DFT results

Compound	Space group	System	Method	Result	experiment
MnB2	P6/mmm	neutral Mn vacancy, 24-atom cell	DFT (PBE)	DOS within ~0.4 eV of E_F 0.271 states/eV per atom; degree of spin polarisation around E_F 19.21 %; M_tot per cell 3.79 Bohr magnetons; largest local magnetic moment (spin contribution) 2.607 Bohr magnetons	-
hexagonal barium chloride	-	(10-10) surface plane, 13.9 Å thick film	SevenNet-l3i5 (machine-learned potential)	E_surf 0.19 J/m^2	-
AgBiS	Pnma	(010) surface plane, 8.8 Å thick film	DFT (PBE)	average distance from each atom to its closest neighbor 2.498 Å; film thickness (nucleus to nucleus) 7.090 Å; minimum interatomic distance 2.446 Å	-
titanium orthosilicate (TiSiO4)	Cmmm	Nb substituting for Ti (Nb_Ti), 1 in every 4 substituted	DFT (PBE)	substitutional energy 1.28 eV	-
niobium dioxide (NbO2)	Fddd	-	DFT-LDA	volume 11.4 Å3/atom	NbO2 (I41/a): volume 11.59 Å³/atom (diffraction)
Al6As5P	P31m	(10-10) surface plane, 6.0 Å thick film	DFT (PBE)	electron affinity (EA) 4.45 eV	-
Pt2Ni3Cu	-	(001) film, about 12 Å thick ({101} on the underlying tetragonal axes), with Co for the outermost Ni	DFT (PBEsol)	DOS within ~0.2 eV of E_F 1.281 states/eV per atom; degree of spin polarisation around E_F -49.27 %; largest local magnetic moment (spin contribution) 1.788 Bohr magnetons	-
RbBiF4	R-3m	-	DFT (PBEsol)	volume 18.2 Å3/atom	-